DFT results

Within PBE+U, olivine sodium manganese phosphate (Pnma, #62) is found to have a net magnetic moment of 0.00 μB per atom. O4TiV (Pmn21, #31) (+6.75% shear deformation between [001] and [100]) was studied in DFT-LDA, where its net magnetic moment equals 0.17 μB per atom. Within DFT (PBEsol), an ultrathin sheet of HfSe4V is found to have a net magnetic moment of 0.19 μB per atom. Within DFT (PBE), GeO6RuSr2 (I4/m, #87) is found to have a net magnetic moment of 0.20 μB per atom. fct FePt was studied in optB86b-vdW (remark: not the ground state), where its net magnetic moment equals 0.00 μB per atom. Measurements on it find a net moment of 1.7 μB/atom. A sheet of HfZrVSe6 (+2% biaxial strain in its plane) was studied in hybrid DFT (HSE06), where its net magnetic moment equals 0.17 μB per atom. Within DFT (r2SCAN), CoMnNiPd (Pmmm, #47) (-3% (100) biaxial strain) is found to have a net magnetic moment of 1.69 μB per atom. La4O12TiV2 (P1, #1) was studied in PBE+U, where its net magnetic moment equals 0.00 μB per atom. F4Li2OV (Cmcm, #63) was studied in DFT (r2SCAN), where its net magnetic moment equals 0.12 μB per atom. AlFeO6Y2 (Fm-3m, #225) (using the La2FeAlO6 cell parameters) was studied in TPSS, where its net magnetic moment equals 0.50 μB per atom. CdCuF4 (P4/mmm) was studied in DFT (PBE) (remark: not the ground state), where its net magnetic moment equals 0.00 μB per atom. Within DFT (PBEsol), Co3Ge2Ni (Pm, #6) is found to have a net magnetic moment of 0.26 μB per atom. Within DFT (PBE), FePd (C2/m, #12) is found to have a net magnetic moment of 1.60 μB per atom. Experimentally, Fe0.5Pd0.5 (alloy, Fm-3m) has a saturation moment per atom of 1.604 μB. Within DFT (PBEsol), FeNi2 (I4/mmm, #139) is found to have a net magnetic moment of 1.25 μB per atom. In the lab, FeNi2 (alloy, Fm-3m) shows a saturation moment per atom of 1.444 μB (2 K, SQUID). Within WC, a sheet of VOCl is found to have a net magnetic moment of 0.67 μB per atom. Within DFT (r2SCAN), CoPtAl2 (Fm-3m) (on the lattice of CoNiAl2) is found to have a net magnetic moment of 0.29 μB per atom.